DFT results

Ba2N in P4/nmm, No. 129 | SevenNet-l3i5 (machine-learned potential) | atomic volume 44.3 Å³/atom; vs observed: Ba2N (R-3m): volume 35.03 Å³/atom (293 K, diffraction)
Nb2WAu2 in I4/mmm, No. 139 | MACE-MPA-0 (machine-learned potential) | formation energy per atom -0.06 eV/atom
IrO2 in P4_2/mnm, No. 136, +3% uniaxial strain along [001] | HSE06 | DOS within ~0.2 eV of EF 0.395 states/eV per atom
CaPdCuZn in R3m, No. 160 | PBEsol | bulk elastic modulus 57 GPa
SO3 in P2_1/c, No. 14, +1% biaxial strain in the (010) plane | HSE06+D3(BJ) | atomic volume 13.6 Å³/atom; vs observed: unstrained SO3 (P21/c): volume 13.78 Å³/atom (diffraction)
MgSiO3 in C2/m, No. 12, +0.8% biaxial strain in the (001) plane | r2SCAN | atomic volume 10.1 Å³/atom; vs observed: unstrained MgSiO3 (Pbca): volume 10.39 Å³/atom (diffraction)
KAgAsCl6 in C2, No. 5 | PET-MAD-S 1.6 (machine-learned potential) | bulk elastic modulus 12 GPa
NbRh2Cu in Fm-3m | r2SCAN | a 6.102 angstrom | density 10.59 g/cm³ | mean NN distance 2.642 angstrom